First-principles data

MnPd2In (space group Fm-3m), +3% biaxial strain in the (001) plane | LDA (VWN) | net magnetic moment: 1.03 μB per atom
tetragonal rutile vanadium(IV) oxide, parallel spins | DFT (r2SCAN) | net magnetic moment: 0.33 μB per atom
Ga2Ca3O6 (space group No. 139), +2% strain along [100], no Poisson relaxation | hybrid DFT (HSE06) | computed smallest direct gap: 3.907 eV | median energy of the optical transitions: 10.12 eV
AuRbC2 (space group No. 123) | DFT (r2SCAN) | bulk modulus: 36 GPa
Ni3Pt2Mo3Mn2 (space group No. 123), lattice parameters set to Mn2Fe3Pt2Ni3 values | AM05 | density of states within about 0.2 eV of the Fermi level: 1.017 states/eV per atom | spin polarisation near the Fermi level: -8.47 % | largest spin moment on one atom: 2.785 μB
RuPbBaGe2 (space group No. 107) | optB88-vdW | volume: 24.9 Å³ per atom
PtRhV4 (space group No. 216), +2.4% (001) biaxial strain | DFT (r2SCAN) | density: 10.18 g/cm³ | mean distance to the nearest neighbour: 2.535 Å | shortest distance from Rh to its first shell of neighbours: 2.785 Å | longest distance from Rh to its first shell of neighbours: 2.986 Å | strain normal to the (001) plane: -2.629 %
W5MgSe8 (space group No. 216) | PET-OMat-S (machine-learned potential) | volume: 21.8 Å³ per atom
Co5PtPdNi3 (space group Amm2) | WC | net magnetic moment: 1.15 μB per atom
TiTlAg3S4 (space group No. 215) | BEEF-vdW | volume: 27.5 Å³ per atom
ordered Cd0.125Hg0.875Te (space group No. 160) | DFT-PBEsol | formation energy: -0.17 eV per atom
UNiBi2 (space group P4/nmm) | PET-OMat-S (machine-learned potential) (remark: not the ground state) | bulk modulus: 69 GPa
ZrSnO3 (space group No. 38) | DFT (r2SCAN) | formation energy: -2.67 eV per atom
SnS (stannous sulfide) (space group No. 194) | mBEEF | formation energy: -0.24 eV per atom [observed: SnS (herzenbergite, Pnma): formation enthalpy = -24 kcal/mol]
PbAuLa (space group No. 186), +1.5% shear deformation between [1-100] and [0001] | DFT (r2SCAN) | mean distance to the nearest neighbour: 2.990 Å | shortest distance from Au to its first shell of neighbours: 2.905 Å | longest distance from Au to its first shell of neighbours: 3.214 Å
Cd5Ru6P (space group No. 71) | DFT (r2SCAN) | volume: 16.0 Å³ per atom
RhRbCsCl4Br2 (space group No. 119) | PBEsol+SOC | density of states within about 0.2 eV of the Fermi level: 0.853 states/eV per atom | largest spin moment on one atom: 0.426 μB | largest orbital moment on one atom, in size: 0.171 μB
Ti3N (space group No. 182) | MACE-MPA-0 (machine-learned potential) | elastic constant C44: 64.38 GPa | Poisson's ratio (Hill average): 0.291 | longitudinal speed of sound in a polycrystal: 6.923 km/s | transverse speed of sound in a polycrystal: 3.759 km/s | elastic Debye temperature: 519.6 K
Cd2MgSe3 (space group No. 156), lattice parameters set to MgCd2S3 values | PBEsol+D3 | computed smallest direct gap: 1.553 eV
cubic double perovskite CdWSr2O6 | M06-HF | computed smallest direct gap: 11.23 eV
AsSe (space group P21/c), +2% uniaxial strain along [010], other dimensions held | SCAN0 | computed smallest direct gap: 3.059 eV
NbHfF6 (space group No. 123), P4/mmm site ordering, fraction of unlike pairs = 33% | OFR2 | volume: 17.3 Å³ per atom
MnBa2Se4 (space group No. 69) | DFT (r2SCAN) (remark: not the ground state) | lattice constant a: 7.015 Å | lattice constant b: 7.019 Å | lattice constant c: 16.21 Å | density: 5.372 g/cm³ | mean distance to the nearest neighbour: 2.726 Å
Cu3Au-type InNi3, +1.5% shear deformation between [001] and [110] | OFR2 | density of states within about 0.2 eV of the Fermi level: 0.853 states/eV per atom | mean Fermi velocity: 2.600 10⁵ m/s | spin polarisation near the Fermi level: -58.65 % | largest spin moment on one atom: 0.279 μB | energy relative to the unstrained cell: 0.948 meV/atom | shear stress: 1.618 GPa
Pd7Mo (space group No. 139), -0.75% (100) biaxial strain | GFN1-xTB (tight binding) | energy relative to the unstrained cell: 0.721 meV/atom | mean in-plane stress, positive in tension: -1.190 GPa
wolframite-type MnMoO4 (space group P2/c), -2.25% biaxial strain in the (001) plane | MS-PBEl | net magnetic moment: 0.83 μB per atom
CdSrSCl2 (space group No. 10) | rev-vdW-DF2 | volume: 26.2 Å³ per atom
ZnTe (zinc telluride) (space group No. 181) | AM05 | hole mass (harmonic mean over directions): 0.102 m_e [observed: ZnTe (F-43m): hole mass = 0.68 m_e]
CClN (space group No. 44) | HSE06+D3 | volume: 22.9 Å³ per atom [observed: CClN (Pmmn): volume = 21.63 Å³/atom (diffraction)]
Ga2Ir2Mg (space group No. 127), pressurized to 6 GPa | DFT (r2SCAN) | change in volume: -3.016 %
Pd2VMo2Se10 (space group P-3m1) | rVV10 | net magnetic moment: 0.08 μB per atom
In3Cd2ZnTi (space group No. 12) | DFT (r2SCAN) | mean distance from the Ti site to its 12 nearest neighbours: 3.007 Å